PET-OMat-S (machine-learned potential) gives wurtzite CdTe (P63mc) (-0.75% biaxial strain in the (11-20) plane) a volume of 36.1 Å³/atom. Experimentally, unstrained CdTe (F-43m) has a volume of 34.01 Å³/atom (diffraction).
PBEsol predicts that orthorhombic Zr3Co4Ge4 (Immm) (-2.4% biaxial strain in the (001) plane, other dimensions held) has a density of states within about 0.4 eV of the Fermi level of 0.683 states/eV per atom, an energy relative to the unstrained cell of 23.59 meV/atom and a mean in-plane stress, positive in tension of -11.60 GPa.
PBEsol gives cubic In3GaBi4 (P-43m) a volume of 36.4 Å³/atom.
PBEsol gives rhombohedral MgCd2WO6 (R3) (at 7.5 GPa) a lowest optical phonon at the zone centre (negative if imaginary) of 25.79 cm⁻¹, a mean electronic relative permittivity of 5.584, a long-wavelength refractive index (mean over directions) of 2.363 and a birefringence (extraordinary less ordinary index) of -0.035.
r²SCAN+D3(BJ)-ATM gives KNbO3 (P4mm) a volume of 12.9 Å³/atom. When it is measured, the volume is 12.98 Å³/atom (diffraction).
PET-OMat-S (machine-learned potential) gives cubic VPt2Al (Fm-3m) (remark: without LO-TO splitting) a highest zone-center phonon frequency of 255 cm-1.
PBEsol predicts that rhombohedral Ba2Ni2In (R-3m) (at 1 GPa) (remark: without LO-TO splitting) has a highest zone-center phonon frequency of 227 cm-1.
TM predicts that tetragonal KLiMgS2 (I-4m2) has a volume of 21.4 Å³/atom.